Calculated properties

## In1 Ni1 Pd3 Sn1 in P3m1, #156
OFR2 results
energy of formation: -0.4 eV/atom

## carbon ditelluride (CTe2) in Pbcn, #60, biaxially strained by -1.2% in the (001) plane
HSE06+D3 results
computed smallest direct gap: 1.505 eV
hole mass (harmonic mean over directions): 0.455 m_e

## MnHfSb2 in P-3m1
GGA-PBEsol results
net moment: 0.8 μB/atom

## scotlandite (lead(II) sulfite), +2.4% shear, axes [010] and [100]
r2SCAN meta-GGA results
mean distance to the nearest neighbour: 1.741 Å
shortest distance from S to its first shell of neighbours: 1.530 Å
longest distance from S to its first shell of neighbours: 1.542 Å

## B2 CoFe in Pm-3m, #221, under uniaxial strain of -0.8% in the [001] direction
PBEsol+DMFT results
largest lasting moment of a d shell in the paramagnet: 2.276 μB
largest instantaneous moment of a d shell: 2.595 μB

## ordered Ge0.2Si0.8C in P3m1, #156
evGW@r²SCAN results
computed band gap: 2.7 eV

## C1 Cr2 La2 Si2 in I4/mmm, #139, P = 6 GPa
PBEsol+DMFT results
largest lasting moment of a d shell in the paramagnet: 0.425 μB
largest instantaneous moment of a d shell: 1.942 μB
mass enhancement of the quasiparticles: 1.260

## Sc1 Ti4 Tl5 in P4/mmm, #123
GGA-PBEsol results
spin polarisation near the Fermi level: 6.58 %
largest spin moment on one atom: 0.405 μB

## As1 B1 In5 N5 in Cm, #8
SevenNet-0 (machine-learned potential) results
remark: doubtful: the cells may differ in a second way, such as a distortion that only some of them made, so their differences needn't come from the stated change
volume: 17 Å³/atom

## La1 N2 O1 Ta1 in Fmmm, #69, ε_biax = +1.5% in the (001) plane, all other strains zero
HSE06 hybrid DFT results
remark: doubtful
mean electron mass: 0.37 m_e

## Bi1 Na1 Zn1 in P4/nmm, #129
GGA-PBEsol results
energy of formation: -0.2 eV/atom

## Cu1 O1 Zn3 in Pm-3m, #221
PBEsol+SOC results
density of states within about 0.2 eV of the Fermi level: 0.265 states/eV per atom

## CoNi2Al3 in P4/mmm, on the lattice of CoNi2Ga3
r²SCAN+SOC results
density of states within about 0.2 eV of the Fermi level: 0.409 states/eV per atom

## infinite-layer PrNiO2
r2SCAN meta-GGA results
density of states within about 0.2 eV of the Fermi level: 0.682 states/eV per atom
mean Fermi velocity: 1.044 10⁵ m/s
spin polarisation near the Fermi level: 96.73 %
largest spin moment on one atom: 1.928 μB

## ordered ZnS0.125Se0.875 in P3m1, #156
HSE06 hybrid DFT results
computed band gap: 2.4 eV

## Cu3 Li1 Te4 Zr1 in P-43m, #215, +2.4% shear, axes [001] and [110]
HSE06 hybrid DFT results
computed smallest direct gap: 2.644 eV
median energy of the optical transitions: 4.975 eV
energy relative to the unstrained cell: 0.715 meV/atom
shear stress: 0.374 GPa

## Ba1 Co4 P8 Sr1 in P4/mmm, #123, P = 3 GPa
r2SCAN meta-GGA results
change in volume: -2.338 %

## Al5 Mn4 Ni1 in P4/mmm, #123
PET-OMat-S (machine-learned potential) results
lowest optical phonon at the zone centre (negative if imaginary): 88.30 cm⁻¹

## Ir1 Ti1 in P4/mmm, #123
WC results
volume: 15 Å³/atom
experiment: volume 14.74 Å³/atom (diffraction)

## Mo3 Ta4 in I4/mmm, #139, under uniaxial strain of +1% in the [100] direction
r2SCAN meta-GGA results
lattice constant c: 22.59 Å
density: 14.17 g/cm³
mean distance to the nearest neighbour: 2.777 Å
shortest distance from Mo to its first shell of neighbours: 2.765 Å
longest distance from Mo to its first shell of neighbours: 2.806 Å
mean transverse strain: -0.339 %

## Ag2 Fe1 Ni8 in C2/m, #12
EAM (force field) results
shear modulus (Hill average): 38.24 GPa
Young's modulus (Hill average): 103.6 GPa
Poisson's ratio (Hill average): 0.354
longitudinal speed of sound in a polycrystal: 4.331 km/s
transverse speed of sound in a polycrystal: 2.059 km/s
elastic Debye temperature: 297.9 K

## Mn7 Ni1 in Im-3m, #229
PET-OMat-S (machine-learned potential) results
remark: without LO-TO splitting
top optical phonon: 277 cm-1

## MgSc2GeO6 in P-6m2
AM05 results
computed smallest direct gap: 1.802 eV

## Co3 Fe3 Pt2 in Fmmm, #69
GGA-PBEsol results
longest distance from Fe to its first shell of neighbours: 2.577 Å

## K2AgAuCl5F in Fmm2
BEEF-vdW results
remark: doubtful: it includes the strain energy of another functional's geometry
energy of formation: -1.3 eV/atom

## Al5 Cu1 Ir1 Ti1 in P3m1, #156
DFT-LDA results
density of states within about 0.2 eV of the Fermi level: 0.394 states/eV per atom

## Ag1 Si2 Ti1 in P4/nmm, #129
PET-OMat-S (machine-learned potential) results
shear modulus (Hill average): 60.52 GPa
Young's modulus (Hill average): 155.1 GPa
elastic constant C11: 186.8 GPa
elastic constant C12: 132.3 GPa
elastic constant C13: 69.84 GPa
elastic constant C33: 167.0 GPa

## SnGe5S3Te3 in Cm
PET-OMat-S (machine-learned potential) results
shear modulus (Hill average): 13.93 GPa
Young's modulus (Hill average): 35.78 GPa
Poisson's ratio (Hill average): 0.284
longitudinal speed of sound in a polycrystal: 3.026 km/s
transverse speed of sound in a polycrystal: 1.661 km/s
elastic Debye temperature: 185.3 K

## Al1 In1 O8 W2 in P-3m1, #164
AM05 results
remark: doubtful
hole mass (harmonic mean over directions): 2.801 m_e

## D022 VPt3 in I4/mmm, #139, spin-paired calculation
WC results
remark: doubtful: it includes the strain energy of another functional's geometry
energy relative to the ferromagnetic start: 6.85 meV per V atom

## NiCu4S5 in I-4
GGA-PBEsol results
energy of formation: -0.3 eV/atom

## chromium disulfide (CrS2), 2D slab
GGA-PBEsol results
remark: not the ground state
density of states within about 0.2 eV of the Fermi level: 0.926 states/eV per atom
spin polarisation near the Fermi level: 91.53 %
largest spin moment on one atom: 2.231 μB